First-principles data

With PBEsol, we obtain for NaCl-type NaBr a C44 of 9.34 GPa, a Hill-averaged Poisson ratio of 0.263, an aggregate compressional wave velocity V_P of 3.400 km/s, a polycrystalline shear wave velocity of 1.928 km/s and a Debye temperature from elastic wave velocities of 215.3 K. In the lab, it shows a C44 of 10.7 GPa (4.2 K), a Poisson's ratio of 0.26, a longitudinal speed of sound of 3.33 km/s (rock salt, 300 K, Hill average of single-crystal elastic constants, ultrasonic pulse), a transverse speed of sound of 1.928 km/s (rock salt, 298 K, Hill average of single-crystal elastic constants, ultrasonic pulse) and a Debye temperature of 224 K (calorimetric, from low-temperature T^3 dependence).
With LDA, we obtain for rutile TiO2 a Hill shear modulus of 111.9 GPa, a Young's modulus (Voigt–Reuss–Hill average) of 291.6 GPa, a C11 of 293.1 GPa, a C12 of 222.9 GPa and a C13 of 173.7 GPa. In experiments on it, the shear modulus is 108.1 GPa (rutile), the Young's modulus is 283 GPa (rutile, ceramic), the C11 is 273 GPa (rutile, single crystal, 293 K), the C12 is 178 GPa (rutile, single crystal, 298 K, adiabatic) and the C13 is 149 GPa (rutile, single crystal, 293 K).
Calculations on GeSi3O8 in Pmmm (-1.5% uniaxial strain along [001]) with PBE yield a mean atomic volume of 8 Å3/atom.
With HSE06, we obtain for SiO2 in P6222, #180 (+0.75% [1-100] uniaxial strain) a calculated smallest direct gap of 7.716 eV. Experimentally, unstrained SiO2 (P42/mnm) has an optical gap of 8.75 eV (single crystal, 290 K, optical absorption threshold).
Calculations on TaCoAl in Cmmm, #65 with PBEsol yield a DOS within ~0.2 eV of E_F of 0.792 states/eV per atom.
With r2SCAN, we obtain for ordered VMoGe1.5Si2.5 in Amm2, #38 (constrained to the Nb2Mo2Ge3Si5 lattice) a DOS within ~0.4 eV of E_F of 0.364 states/eV per atom.
With PBE, we obtain for MgCdZn4O6 in Cm, #8 a hole effective mass (harmonic mean over directions) of 0.498 m_e.
With PBE, we obtain for IrIn2 in Fddd (+0.8% biaxial strain in the (010) plane) a mean atomic volume of 21 Å3/atom.
With PBE, we obtain for a sheet of AlIn4GaTe3Se3 (+0.75% biaxial strain in its plane) an effective mass of electrons of 0.15 m_e.
Calculations on ordered InSe0.75S0.25 in P3m1, #156 with PET-OMat-S+D3(BJ) (machine-learned potential) yield a lowest ω_opt(Γ) (< 0 if imaginary) of 16.98 cm-1.
Calculations on GeTeO4 in Cmmm, #65 with SevenNet-l3i5 (machine-learned potential) (remark: without LO-TO splitting) yield a highest Γ-point phonon frequency of 622 cm-1.
With PBEsol, we obtain for a two-dimensional (2D) nanosheet of TiZrPTe2 (+2.4% in-plane uniaxial strain perpendicular to the shortest lattice vector) a work function of 5.1 eV.